HISS predicts that C12H12Cl4N2Pd (P-1, #2) has an average electron effective mass of 1.02 m₀.
r2SCAN+rVV10 gives PtS2F2 (C2/m, #12) (lattice fixed to that of NiS2F2) a density of states N(E) averaged over approximately EF ± 0.2 eV of 0.511 states/eV per atom.
B1WC predicts that 3R-Lu2CCl2 (external pressure of 3 GPa) has a calculated Eg of 1.77 eV.
r2SCAN meta-GGA predicts that a sheet of GeBiSbTe4 (remark: doubtful) has a valence band maximum below the vacuum level of 5.33 eV.
rVV10 predicts that ScHI2 (R3m) (+3% shear strain between [1-100] and [0001]) (remark: doubtful) has an average electron effective mass of 1.07 m₀.
DD-RSH-CAM predicts that Sr5CaO6 (C2/m, #12) ((010) biaxial strain, ε = -3%) has a calculated Eg of 6.13 eV.
DFT (PBEsol) predicts that Co2NiAl (P4/mmm, #123) has an E_form of -0.26 eV per atom.
DFT (PBEsol) predicts that α-LiIO3 has a static dielectric constant of 8.9. In the lab, it shows a static permittivity of 6.6 (for longitudinal-wave transducer element).
HSE06 hybrid DFT predicts that Sc3Ag3VTe8 (R-3m, #166) (external pressure of 3 GPa) has a calculated Eg of 0.00 eV.
DFT (PBEsol) gives Mg3MoN4 (Pmn21, #31) (under biaxial strain of +1.5% in the (010) plane, other dimensions fixed) (remark: doubtful) an average electron effective mass of 2.54 m₀.
r2SCAN meta-GGA gives RhCo3Ni2Al6 (I4/mmm) a total magnetic moment per atom of 0.20 μB/atom.
r2SCAN+D3(BJ)-ATM+SOC gives Cd4Sb2Te (I4/mmm, #139) a density of states N(E) averaged over approximately EF ± 0.2 eV of 0.544 states/eV per atom.
rVV10 predicts that C4H6N6O3 (C2/c, #15) ((001) biaxial strain, ε = +2.4%) has a mean atomic volume of 9.6 Å3/atom. Measurements on unstrained C4H6N6O3 (C2/c) find a volume of 9.76 Å³/atom (100 K, diffraction).
r2SCAN meta-GGA predicts that Lu2AlNbO7 (Cm, #8) ((001) biaxial strain, ε = +0.8%) (remark: doubtful) has a directional harmonic mean hole mass ⟨1/mh*⟩⁻¹ of 3.488 m₀.
DFT (PBEsol) gives SrCoAl2 (Cmcm, #63) a θD^el of 369.4 K.
WC predicts that LaPdMnGe2 (I-4m2, #119) (up-up-down magnetic order) has a density of states N(E) averaged over approximately EF ± 0.4 eV of 0.553 states/eV per atom, a spin polarisation in the vicinity of the Fermi level of -0.99 % and a largest atomic spin magnetic moment of 3.199 μB.